Ag3RuO4 (P4122): calculated and measured properties

Volume: measured: 13.28 Å³/atom (293 K, diffraction) | calculated: r²SCAN 13.35 Å³/atom